Computed values

| formula | space group | method | average volume per atom [Å^3/atom] | measured |
|---|---|---|---|---|
| SrAcGaS4 | P21/m | r²SCAN+rVV10 | 25.1 | - |
| Ba-Pt-Ag compound Ba4PtAg2 | C2/m | r²SCAN | 40.0 | - |
| Pu-Mg-Bi compound PuMg2Bi2 | P-3m1 | r²SCAN+rVV10 | 29.9 | - |
| thallium bismuth neptunium selenide Tl3Bi2NpSe6 | C2/m | r²SCAN+rVV10 | 29.7 | - |
| copper zirconium titanium oxide CuZrTiO5 | P212121 | r²SCAN+U | 11.1 | volume = 11.01 Å³/atom (295 K, diffraction) |
| Ca-Cu-Au compound CaCu4Au8 | I4/mmm | r²SCAN | 16.7 | - |
| Cr-Mn compound CrMn | Pm-3m | r²SCAN | 14.1 | - |
| C14H16N2O6S2 | P21/c | r²SCAN+rVV10 | 9.9 | - |
| CaPdGe | Pnma | r²SCAN | 19.8 | - |
| CuAlSnSe4 | I-4 | r²SCAN+rVV10 | 24.6 | - |
| C15H14BrN | Cc | r²SCAN+rVV10 | 10.0 | - |
| La-In-Ga compound La2In3Ga | Fmmm | r²SCAN | 28.3 | - |
| Ta-Co compound Ta3Co | Pm-3n | r²SCAN | 16.2 | - |
| rubidium lithium scandium antimonide RbLi2ScSb2 | P-3m1 | r²SCAN+rVV10 | 26.6 | - |
| Hf-Nb-Ir compound Hf2NbIr | P4/mmm | r²SCAN | 18.5 | - |
| V3Fe5B2 | P4/mbm | r²SCAN | 10.1 | - |
| Co-Ir-Zn compound CoIr2Zn | R3m | r²SCAN | 13.3 | - |
| scandium aluminum boride Sc3Al2B2 | Cmmm | r²SCAN | 15.1 | - |
| Cr-Fe-Pd compound CrFePd6 | P4/mmm | r²SCAN | 14.6 | - |
| C17H15N2O3P | P-1 | r²SCAN+rVV10 | 9.5 | - |
| Bi2Y6TeSe3 | C2/m | r²SCAN+rVV10 | 26.9 | - |
| CaAu3 | Pmmn | r²SCAN | 19.7 | - |
| cesium gold fluoride Cs2AuF6 | I4/mmm | r²SCAN | 20.8 | - |
| Ba-Sr-Ag compound Ba3SrAg2 | C2/m | r²SCAN | 45.9 | - |
| Pd-Au-Al compound PdAuAl | Cmcm | r²SCAN | 15.3 | - |
| BaPt3In2 | P6/mmm | r²SCAN | 21.7 | - |
| rubidium potassium zirconium fluoride RbKZrF6 | P-31c | r²SCAN | 20.6 | - |
| sodium silver plutonium iodide Na2AgPuI6 | R3 | r²SCAN+U | 38.4 | - |
| SrZnF4 | I4/mcm | r²SCAN | 14.2 | SrZnF4 (I41/a): volume = 14.42 Å³/atom (diffraction) |
| V6Mn5Ir | Immm | r²SCAN | 13.6 | - |
| Pt-Bi compound Pt3Bi2 | Ibam | r²SCAN | 20.8 | - |
| Zr2SnN | R-3m | r²SCAN | 17.5 | - |